[DFT-r2SCAN] HfTiNi2 (P21/m), (100) surface, 14.2 Å film: calculated band gap = 0.00 eV
[DFT (LDA)] TaCo2Al (Fm-3m, #225), tin dopant on an aluminum site (Sn_Al), 1 in 8: mean density of states in a window of roughly ±0.4 eV centred on EF = 0.836 states/eV per atom, near-EF spin polarization = -9.41 %, net magnetic moment of the simulation cell (spin only) = 10.32 Bohr magnetons, highest spin magnetic moment among all atomic sites = 0.643 Bohr magnetons
[DFT-r2SCAN] Au3CuSn4 (P-3m1), Bi substituting for Sn (site 1 of 4), 1 in 24: lattice constant a = 4.320 Å, unit-cell parameter c = 21.74 Å, mean distance between the dopant and its 6 nearest neighbours = 2.891 Å, change in average atomic volume = 0.634 %
[DFT-r2SCAN] ScFeSi (P4/nmm, #129), (100) facet, 7.8 Å film (remark: doubtful): workfunction = 4.05 eV
[DFT-PBEsol] La2Ta2O5Se2 (I4/mmm): mean density of states in a window of roughly ±0.4 eV centred on EF = 0.336 states/eV per atom, shear modulus (VRH average) = 60.50 GPa, E_VRH = 156.2 GPa, second-order elastic constant C11 = 281.5 GPa, second-order elastic constant C12 = 98.04 GPa, second-order elastic constant C13 = 61.46 GPa
[BEEF-vdW] In10Sn4Bi (I4/m, #87) (remark: doubtful): mean density of states in a window of roughly ±0.4 eV centred on EF = 0.457 states/eV per atom
[PET-OMat-S (machine-learned potential)] Ti3CrRu4 (P4/mmm, #123), (110) facet, 4.3 Å film: γ_surf = 2.31 J m⁻²
[DFT-HSE06] pyrite-type zinc peroxide, magnesium dopant on a zinc site (Mg_Zn), 1 in 16: calculated widest DOS gap near the Fermi level EF = 4.583 eV, calculated energy separation between the highest filled and lowest empty states = 4.583 eV [observed: ZnO2 (Pa-3): band gap = 4.6 eV (nanostructure, optical absorption)]